First-principles data

With r2SCAN, we obtain for rhombohedral As₇F₄₈In₈Sb (space group R3̄, rhombohedral) a cell volume per atom of 15 Å³/atom.

With r2SCAN, we obtain for La2Cu2Ag (space group Cmmm) a cell volume per atom of 23 Å³/atom.

Calculations on cubic Bi₁₂LaRh₄ (space group Im3̄, cubic) with r2SCAN+rVV10 yield a cell volume per atom of 27 Å³/atom.

Calculations on PbNi7Ta16O48 (space group P-1) with r2SCAN+U yield a cell volume per atom of 12 Å³/atom.

Experimentally, CoP3 (Im-3) has a volume of 14.33 Å³/atom (diffraction). Calculations on skutterudite CoP₃ with r2SCAN yield a cell volume per atom of 14 Å³/atom.

With r2SCAN+rVV10, we obtain for orthorhombic S₂Tb₂Te (space group Immm, orthorhombic) a cell volume per atom of 30 Å³/atom.

With HSE06, we obtain for triclinic Bi₁₆O₄₀S₇Si (space group P1, triclinic) a cell volume per atom of 15 Å³/atom.

With r2SCAN+D4, we obtain for monoclinic As₂S₆Te (space group C2/m, monoclinic) a cell volume per atom of 21 Å³/atom.

With PBEsol, we obtain for hexagonal C₃TlZr₄ (space group P6₃/mmc, hexagonal) a cell volume per atom of 15 Å³/atom.

With r2SCAN, we obtain for Y11Ir4Tl9 (space group Cmmm) a cell volume per atom of 25 Å³/atom.

Calculations on orthorhombic NSiV₃ (space group Cmcm, orthorhombic) with PBEsol yield a cell volume per atom of 11 Å³/atom.

Calculations on tetragonal N₂ScZr (space group P4/mmm, tetragonal) with PBEsol yield a cell volume per atom of 11 Å³/atom.

Calculations on tetragonal F₆Rb₂W (space group I4/mmm, tetragonal) with r2SCAN+U yield a cell volume per atom of 18 Å³/atom.

With r2SCAN+rVV10, we obtain for SbTeSe4 (space group P2/m) a cell volume per atom of 27 Å³/atom.

With r2SCAN, we obtain for cubic PtSbZn (space group F4̄3m, cubic) a cell volume per atom of 20 Å³/atom.

With HSE06+D3, we obtain for orthorhombic AsMgPSn (space group I2₁2₁2₁, orthorhombic) a cell volume per atom of 25 Å³/atom.

Calculations on PbBiVO5 (space group P-1) with r2SCAN yield a cell volume per atom of 16 Å³/atom.

With PBEsol, we obtain for monoclinic C₈La₈SbZn₇ (space group Cm, monoclinic) a cell volume per atom of 20 Å³/atom.

In the lab, Na3BiO4 (P2/c) shows a volume of 13.08 Å³/atom (diffraction). Calculations on Na3BiO4 (space group P2/c) with r2SCAN+rVV10 yield a cell volume per atom of 13 Å³/atom.

Calculations on tetragonal AgGaMg₂Te₄ (space group I4̄2m, tetragonal) with HSEsol yield a cell volume per atom of 31 Å³/atom.

With r2SCAN+rVV10, we obtain for triclinic CdMg₈Te₁₂Zn₃ (space group P1, triclinic) a cell volume per atom of 32 Å³/atom.

With r2SCAN, we obtain for LaNi2Ga3 (space group P6/mmm) a cell volume per atom of 16 Å³/atom.

Calculations on MnTi2O4 (space group I41/a) with r2SCAN+U yield a cell volume per atom of 12 Å³/atom.

Calculations on tetragonal C₂RuU₂ (space group I4/mmm, tetragonal) with r2SCAN yield a cell volume per atom of 15 Å³/atom.

With r2SCAN+rVV10, we obtain for In3Te2 (space group R-3m) a cell volume per atom of 30 Å³/atom.

Calculations on Y3N2 (space group P-3m1) with r2SCAN+D4 yield a cell volume per atom of 18 Å³/atom.

Calculations on TaNb4C4 (space group I4/m) with r2SCAN yield a cell volume per atom of 12 Å³/atom.

With r2SCAN+rVV10, we obtain for CsCaBr3 (space group Pnma) a cell volume per atom of 35 Å³/atom.

Experiment gives AuCd3 (P63cm) a volume of 20.38 Å³/atom (diffraction). With r2SCAN+rVV10, we obtain for AuCd3 (space group P-3c1) a cell volume per atom of 20 Å³/atom.

With r2SCAN, we obtain for tetragonal Al₇Ca₃Pt₄ (space group I4/mmm, tetragonal) a cell volume per atom of 19 Å³/atom.

Calculations on monoclinic ordered Sb₂Te₂.₅Se₀.₅ (space group Cm, monoclinic) with r2SCAN+rVV10 yield a cell volume per atom of 32 Å³/atom.

Calculations on tetragonal AgCuIn₂Te₄ (space group I4̄2m, tetragonal) with r2SCAN+rVV10 yield a cell volume per atom of 32 Å³/atom.